Within DFT-PBEsol, a Hg-for-Cu substitution in Cu1 P2 (#14) (1 of 8 replaced) is found to have a computed largest gap near EF of 0.562 eV and a computed electronic gap between occupied and empty levels of 0.000 eV. When undoped Cu1 P2 (P21/c) is measured, the band gap is 1.55 eV (optical absorption edge at room temperature). Ge3N4 (I-43d) was studied in DFT-PBE, where its highest Γ-point phonon frequency of the simulation cell equals 810.9 1/cm.